Within rev-vdW-DF2, a freestanding sheet of PbSnO2 (P21/m, #11) (layer count 1) is found to have an electron affinity of 2.43 eV. The (010) facet of tantalum pentoxide (Cmmm, #65) (film 13.1 angstroms in thickness) was studied in RPBE, where its electron affinity equals 4.40 eV. Experimentally, Ta2O5 (phase not stated) has an electron affinity of 3.3 eV. Within LAK, the (10-10) facet of 2H-aluminum phosphide (film 13.5 angstroms in thickness) is found to have an electron affinity of 3.68 eV. Within DFT-r2SCAN, a freestanding sheet of molybdenum dioxide is found to have an electron affinity of 5.84 eV. Within HSE06@PBE, a sheet of Mg4H2O5 (P-3m1) (1 layer) is found to have an electron affinity of 0.83 eV. The (110) surface of LiAsSe2 (C2/m) (5.4 Å film) was studied in HSE06+D3(BJ), where its electron affinity equals 4.76 eV. Within DFT-r2SCAN, a freestanding sheet of platinum diselenide is found to have an electron affinity of 4.36 eV. A freestanding sheet of CaCdCl4 (C2/m, #12) (2 monolayers) was studied in PBEsol+D3(BJ), where its electron affinity equals 4.15 eV. The (110) surface of SnSiGe2 (I-42d) (4.2 Å film, hydrogen-capped) was studied in HSE06@PBE, where its electron affinity equals 2.72 eV. The (100) facet of CaFe2PAs (I4mm, #107) (film 3.9 angstroms in thickness) was studied in DFT (LDA) (remark: doubtful), where its electron affinity equals 4.88 eV. The (001) facet of tin disulfide (Fd-3m, #227) (film 5.3 angstroms in thickness) was studied in HSE06@PBE, where its electron affinity equals 4.41 eV. In the lab, SnS2 (2H polytype, hexagonal layered, P-3m1) shows an electron affinity of 4.16 eV (single crystal, (001) face, 300 K, IPES and XPS secondary electron cut-off). A freestanding sheet of chromium(III) chloride was studied in DFT-r2SCAN, where its electron affinity equals 4.94 eV. Within rev-vdW-DF2, a sheet of alpha-MoO3 (Pnma) (2 layers) is found to have an electron affinity of 6.99 eV. As measured, MoO3 (Pnma) has an electron affinity of 6.4 eV. Within HSEsol, the (010) facet of NaAgH2F4 (C2/m, #12) (film 8.8 angstroms in thickness) is found to have an electron affinity of 2.55 eV. Within vdW-DF-cx, a freestanding sheet of In2TeSe (Cm, #8) (2 monolayers) (remark: doubtful) is found to have an electron affinity of 4.21 eV. Within HSE06@PBE, a freestanding sheet of cadmium chloride (R-3m, #166) (layer count 1) is found to have an electron affinity of 3.72 eV.